Computed values

[WC] SnLa2SrO6 (R-3, rhombohedral), -1.5% uniaxial strain along [11-20]: volume = 15.6 Å³/atom
[SevenNet-l3i5 (machine-learned potential)] NbLaSr2O6 (I4/m, tetragonal): lowest ω_opt(Γ) (< 0 if imaginary) = -132.2 cm⁻¹
[DD-r²SCANH] Mg2Cd3ZnS6 (P-4m2): calculated lowest direct bandgap = 3.621 eV
[HSE12] L12 InNi3: DOS within ~0.2 eV of E_F = 0.318 states/eV per atom, spin polarization near E_F = -19.48 %, highest spin moment of any atom = 0.621 μ_B
[PET-OMAD-S (machine-learned potential)] In2MgBa (Fm-3m, cubic): lowest ω_opt(Γ) (< 0 if imaginary) = 77.79 cm⁻¹
[LAK] FeSi (Pm-3m), +2% biaxial strain in the (111) plane (remark: doubtful): ⟨v_F⟩ = 1.913 10⁵ m/s
[HSE06+BSE] SnH4 (C2/c, monoclinic), at 1 GPa: lowest direct exciton binding energy = 0.804 eV, n(589 nm) with excitonic effects = 1.998
[HISS] Ga2PtRh3 (P2/m, monoclinic), +2% biaxial strain in the (001) plane: volume = 14.0 Å³/atom
[GGA-PBEsol] NaGaO2 (R-3m): lowest ω_opt(Γ) (< 0 if imaginary) = 169.3 cm⁻¹, ε_∞ (isotropic average) = 3.562, zero-frequency electronic refractive index (directional average) = 1.887, refractive index difference n_e − n_o = -0.190
[PET-OMat-S (machine-learned potential)] Cu4NbIn (F-43m, cubic): aggregate compressional wave velocity V_P = 4.468 km/s, transverse wave speed c_T in a polycrystalline solid = 2.013 km/s, Debye temperature from elastic wave velocities = 277.9 K
[PET-MAD-S 1.6 (machine-learned potential)] Ag2LaSrP2 (P-3m1, trigonal): volume = 23.0 Å³/atom
[LDA] CoTiGe (P-62m, hexagonal): net magnetization = 0.00 μ_B/atom
[GGA-PBEsol] Cu3Ag2Ta (P4mm, tetragonal), at 8 GPa: DOS within ~0.2 eV of E_F = 0.493 states/eV per atom
[LDA] HfCu2P2 (P-3m1, trigonal) (remark: without LO-TO splitting): ω_max(Γ) = 373 cm⁻¹
[r²SCAN+D3(BJ)-ATM] AuYO2 (R-3m, rhombohedral) (remark: doubtful): direction-averaged hole mass m_h (harmonic mean) = 0.573 m_e
[GGA-PBEsol] In2Hf (P4/mmm, tetragonal): C13 = 59.73 GPa, C33 = 171.2 GPa, C44 = 20.65 GPa, directionally averaged bare plasma frequency = 5.282 eV, ħω_p,ab = 5.783 eV, c-axis unscreened plasma energy = 4.101 eV
[HSE] HgZn4SSe4 (R3m): ΔE_f = -0.75 eV/atom
[r²SCAN-L] delta-SnAu (P63/mmc, hexagonal) (remark: doubtful: it includes the strain energy of another functional's geometry): ΔE_f = -0.09 eV/atom [experiment: formation enthalpy -30.5 kJ/mol (at 273 K, by metal solution calorimetry)]
[LDA] Rh2LaB2C (I4/mmm, tetragonal), on the lattice of LaRh2B2N: DOS within ~0.2 eV of E_F = 0.368 states/eV per atom
[LDA] Sn2AsTe (R-3m, rhombohedral): DOS within ~0.2 eV of E_F = 0.571 states/eV per atom
[GGA-PBEsol] Sn2GeC9 (P3m1, trigonal): ΔE_f = 0.91 eV/atom
[r²SCAN] InGaAl2N4 (R3m): ΔE_f = -0.90 eV/atom
[HSE] K4OI2 (I4/mmm, tetragonal): calculated E_g = 2.54 eV
[HSE] Mg2TiGa (P4/mmm): bulk modulus B = 75 GPa
[GGA-PBEsol] inverse Heusler SnNiMn2 (remark: not the ground state): ⟨v_F⟩ = 1.271 10⁵ m/s, spin polarization near E_F = 68.31 %, highest spin moment of any atom = 2.953 μ_B
[PET-OMAD-S+D3(BJ) (machine-learned potential)] YInSc2N4 (P4mm, tetragonal) (remark: without LO-TO splitting): ω_max(Γ) = 622 cm⁻¹
[rSCAN] Cu3PS4 (P-43m, cubic), on the lattice of Cu3PSe4: DOS within ~0.2 eV of E_F = 0.184 states/eV per atom
[GGA-PBEsol] NiSrSiN (P4/nmm, tetragonal), on the lattice of SrNiGeN: ρ_ph(300 K) in the ab plane = 36.55 micro-ohm cm, e-ph resistivity at 300 K (I ∥ c) = 145.1 micro-ohm cm, electron-phonon coupling strength λ = 0.360, conduction-electron mean free path at 300 K = 5.504 nm
[HSE] Sr4Ir4CdInSi2 (I4mm): volume = 24.5 Å³/atom
[BLYP] IrLaNaSr2 (P4/mmm, tetragonal): volume = 40.8 Å³/atom
[r²SCAN] Au2VNb (P4/mmm, tetragonal): volume = 16.3 Å³/atom
[HSE] TiPbO3 (R3m, rhombohedral): volume = 12.5 Å³/atom [experiment: TiPbO3 (P4mm): volume 12.66 Å³/atom (90 K, diffraction)]